SmBi2O4I (P4/mmm): calculated and measured properties

### Volume
| source | value | notes |
|---|---|---|
| r2SCAN+rVV10 | 18.68 Å³/atom | calculated |
| DFT (r2SCAN) | 18.96 Å³/atom | calculated |
| DFT (PBE) | 19.44 Å³/atom | calculated |
| experiment | 18.60 Å³/atom | diffraction |